First-principles data

Within DFT (PBE), Ga₂NP (No. 156) is found to have a volume of 16.1 Å³ per atom.

SiO2 (Fd-3m) was studied in PET-OMat-S (machine-learned potential), where its volume equals 17.3 Å³ per atom. Experiment gives it a volume of 15.04 Å³/atom (diffraction).